Simulation summary

compound; symmetry; case; functional; remark; net magnetic moment [μB/atom]; measured
BaSrCo2O6; P4/mmm; started as P4/mmm; AM05; -; 0.54; -
FeCo₂Pt₅; Cmmm, no. 65; -; DFT (PBEsol); -; 1.03; -
TiMnPt₂; P4/mmm, no. 123; -; LDA (VWN); -; 0.64; -
Co₂B; I4/mcm, no. 140; -; optB86b-vdW; -; 0.57; saturation moment per atom = 0.5222 μB (single crystal, easy-axis spontaneous magnetization from Arrott-Belov plots)
CoPd4; I4/m; spins ferromagnetic; WC; -; 0.69; -
NpFe₂; Fd3̄m, no. 227; -; r2SCAN-L; -; 0.62; saturation moment per atom = 0.867 μB (cubic Laves phase (MgCu2 type), magnetization)
La₂RuScSe₆; Fm3̄m, no. 225; at 1 gigapascals; HSEsol; doubtful; 0.10; -
TiTe₃; P4/mmm, no. 123; -; SCAN+rVV10; -; 0.51; -
Mg₅VO₆; C2/m, no. 12; -; DFT (r2SCAN); -; 0.25; -
Fe₄CoIn₂; R3̄m, no. 166; +0.75% [0001] uniaxial strain; DFT (PBEsol); -; 1.44; -
PbMn₂F₆; P3̄1m, no. 162; magnetic moments reversed on every other (112̄0) plane; optB88-vdW; -; 0.00; -
Fe₃CoPd₂Ni₆; P4mm, no. 99; under biaxial strain of +1.5% in the (110) plane; TM; -; 1.27; -
Ni₅CoPd₃Pt; Pmm2, no. 25; -; DFT (PBEsol); -; 0.67; -
rutile VO₂; P4₂/mnm, no. 136; ↑↓↑↓ spin order; DFT (r2SCAN); -; 0.00; -
UPt₄Au; F4̄3m, no. 216; -; WC; -; 0.22; -
TaMnIr6; P4/mmm; spins up-up-down; WC; -; 0.11; -